hexagonal LuGaO$_{3}$ [P6$_{3}$cm] by SevenNet-l3i5 (machine-learned potential) -> bulk modulus 170 GPa
TaPO5 [C2/c], on the lattice of VPO5 by r2SCAN (remark: doubtful) -> hole mass (harmonic mean over directions) 1.132 m_e
trigonal WTiCN [P$\bar{3}$m1], biaxial ε$_{∥}$ = -0.75%, (0001) plane by PBEsol -> strain normal to the (0001) plane 0.525 %
WSe$_{2}$, freestanding sheet, uniaxial strain of +6% in the sheet plane, transverse to the shortest primitive vector by PBEsol -> energy relative to the unstrained cell 40.39 meV/atom, uniaxial stress, positive in tension 6.698 N/m
Ba2ZrTe4 [I4/mmm], -0.8% biaxial strain in the (001) plane by PBEsol -> energy relative to the unstrained cell 1.475 meV/atom, mean in-plane stress, positive in tension -0.699 GPa
PdMg [P4/mmm] by r2SCAN -> volume 15.6 Å³ per atom [experiment: PdMg (Pm-3m): volume = 15.78 Å³/atom (diffraction)]
Mg2Cd4Se3Te3 [P3m1] by HSE06 -> calculated band gap 1.36 eV
hexagonal close-packed Pt by PBE (remark: doubtful) -> density of states at the Fermi level 1.795 states/eV per atom, energy relative to the fcc structure 51.70 meV/atom
tetragonal VZrC$_{2}$ [P4/nmm] by SevenNet-l3i5 (machine-learned potential) -> lowest optical phonon at the zone centre (negative if imaginary) -215.0 cm⁻¹
tetragonal Na$_{3}$V$_{6}$N$_{11}$ [P4bm] by HSE06 -> calculated smallest direct gap 2.066 eV
GdRh3B [Pm-3m], +1.5% shear strain between [110] and [001] by MACE-MPA-0 (machine-learned potential) -> energy relative to the unstrained cell 0.573 meV/atom, shear stress 0.813 GPa
trigonal ordered In$_{0.25}$Ga$_{0.75}$Se$_{0.75}$S$_{0.25}$ [P3m1], biaxial ε$_{∥}$ = -1%, (0001) plane by HSE06@PBE -> calculated band gap 1.65 eV
rhombohedral LiCoOSe [R3m] by PET-OMat-S (machine-learned potential) -> lowest optical phonon at the zone centre (negative if imaginary) 170.6 cm⁻¹
hexagonal BeAu$_{2}$SiC$_{2}$ [P$\bar{6}$m2] by r²SCAN+rVV10 -> density of states within about 0.2 eV of the Fermi level 0.349 states/eV per atom
cubic Mg$_{7}$Ta [Fm$\bar{3}$m] by MACE-MPA-0 (machine-learned potential) (remark: without LO-TO splitting) -> highest zone-center phonon frequency 256 cm⁻¹
TiTaMo6 [P4/mmm] by PBE -> volume 16.0 Å³ per atom
GeSiO4 [Imm2] by PBEsol+U -> calculated band gap 4.24 eV
Li4In2GaAs [R-3m], +1.6% uniaxial strain along [11-20] by SevenNet-0 (machine-learned potential) -> energy relative to the unstrained cell -0.547 meV/atom, uniaxial stress, positive in tension -0.383 GPa
W [Im-3m] by GFN1-xTB (tight binding) -> volume 17.1 Å³ per atom [experiment: volume = 15.85 Å³/atom (diffraction)]
PbF2 [Fm-3m], +3% shear strain between [110] and [001] by PBE -> lowest optical phonon at the zone centre (negative if imaginary) 86.62 cm⁻¹, mean electronic relative permittivity 3.292, long-wavelength refractive index (mean over directions) 1.814 [experiment: unstrained PbF2 (fluorite, Fm-3m): electronic permittivity = 2.9 (approximate value); unstrained PbF2 (β, Fm-3m): refractive index = 1.731 (high-frequency electronic limit, n infinity)]
CdI$_{2}$, freestanding sheet, isotropic in-plane strain of -1% by PBE -> ionization potential 6.34 eV
trigonal Bi$_{2}$AuAlSe$_{5}$ [P3m1], using the Y$_{2}$AuAlSe$_{5}$ cell parameters by rev-vdW-DF2 (remark: doubtful) -> density of states within about 0.2 eV of the Fermi level 0.158 states/eV per atom
cubic Mg$_{2}$Pb [Fm$\bar{3}$m], -1% axial strain in the [110] direction by PET-OMat-S (machine-learned potential) -> lowest optical phonon at the zone centre (negative if imaginary) 159.4 cm⁻¹
orthorhombic ordered Ca$_{0.5}$Sr$_{0.5}$TiO$_{3}$ [Pmm2], biaxial ε$_{∥}$ = -0.5%, (001) plane by rigid-ion Morse (force field) (remark: doubtful) -> volume 11.7 Å³ per atom
cubic ordered Sc$_{0.25}$In$_{0.75}$N [Pm$\bar{3}$m], biaxial ε$_{∥}$ = -3%, (001) plane by PBEsol (remark: without LO-TO splitting) -> highest zone-center phonon frequency 563 cm⁻¹
monoclinic WMo$_{2}$S$_{6}$ [Cm] by PBE+D3(BJ) -> shortest distance from W to its first shell of neighbours 2.399 Å, longest distance from W to its first shell of neighbours 2.405 Å
cubic CsPbI$_{3}$ [Pm$\bar{3}$m] by PET-OMat-S (machine-learned potential) -> volume 52.3 Å³ per atom [experiment: CsPbI3 (Pnma): volume = 44.39 Å³/atom (293 K, diffraction)]
hexagonal CdS [P6$_{3}$mc], at 1.5 GPa by HSE06@PBE -> calculated band gap 2.01 eV [experiment: CdS (phase not stated) at ambient pressure: band gap = 2.4 eV (bulk crystal)]
Rb2KInF6 [Fm-3m], +1.2% biaxial strain in the (001) plane by SevenNet-l3i5 (machine-learned potential) -> energy relative to the unstrained cell 1.280 meV/atom, mean in-plane stress, positive in tension 0.820 GPa
hexagonal WReS$_{2}$Te$_{2}$ [P$\bar{6}$m2] by rev-vdW-DF2 -> volume 21.3 Å³ per atom
tetragonal ErFeNiSi$_{2}$ [I$\bar{4}$m2] by MACE-MPA-0 (machine-learned potential) -> elastic constant C44 79.48 GPa
Ag3AuCl4 [I4/mmm] by PBE -> lattice constant a 5.457 Å, lattice constant c 11.97 Å, density 6.170 g/cm³, mean distance to the nearest neighbour 2.731 Å